Computed values

Q: What does PBEsol+SOC give for Cu2PH (P-6m2) (at 6 GPa)?
A: The calculated band gap is 0.00 eV.

Q: What does PBE give for HfSn3S8 (R-3m)?
A: The formation energy is -0.63 eV per atom.

Task: estimate the MACE-MPA-0 (machine-learned potential) result for IrCoAl₂ (P4/mmm) (-1% uniaxial deformation along [110]).
Answer: volume 12.6 Å³ per atom

Task: estimate the GLLB-SC result for InAl₃As₄ (P-43m) (+1.5% uniaxial deformation along [001]).
Answer: hole mass (harmonic mean over directions) 0.242 m_e

Task: estimate the PBEsol result for ZnAuAlO4 (R3m) (at 16 GPa).
Answer: change in volume -7.210 %

Task: estimate the PBE result for GeSi₂N₄ (R3m) (+3% uniaxial deformation along [0001]).
Answer: lowest optical phonon at the zone centre (negative if imaginary) 210.7 cm⁻¹ and mean electronic relative permittivity 5.988

Q: What does PBE give for wolframite-type FeWO₄ (FM spin arrangement)?
A: The density of states within about 0.4 eV of the Fermi level is 0.454 states/eV per atom, the spin polarisation near the Fermi level is -99.86 % and the largest spin moment on one atom is 3.571 μB.
As measured, FeWO4 (P2/c) has an ordered moment of 4.75 μB (for Fe, 30 K, neutron powder diffraction).

Q: What does PBE+D3(BJ) give for TaMoSe₄ (P-3m1) ((0001) in-plane biaxial strain of +0.75%)?
A: The lattice constant a is 3.379 Å, the lattice constant c is 25.27 Å, the density is 7.879 g/cm³, the mean distance to the nearest neighbour is 2.567 Å, the shortest distance from Se to its first shell of neighbours is 2.548 Å and the longest distance from Se to its first shell of neighbours is 2.587 Å.

Q: What does r²SCAN+D4 give for CdSe (P6₃/mmc)?
A: The energy relative to the rocksalt structure is 33.70 meV/atom.

Task: estimate the PBEsol result for In₂SbBi (R3m).
Answer: lattice constant a 4.682 Å, lattice constant c 22.92 Å, density 6.414 g/cm³, mean distance to the nearest neighbour 2.849 Å, shortest distance from Bi to its first shell of neighbours 2.884 Å and longest distance from Bi to its first shell of neighbours 2.904 Å

Task: estimate the PBEsol result for Cu₃Sn (P6₃/mmc) (+3% [1-100] uniaxial strain, lateral dimensions fixed) (remark: doubtful: the k-mesh, or the interpolation on it, may be too coarse).
Answer: energy relative to the unstrained cell 5.516 meV/atom

Task: estimate the SCAN result for HgPbSSe (R3m).
Answer: calculated band gap 0.16 eV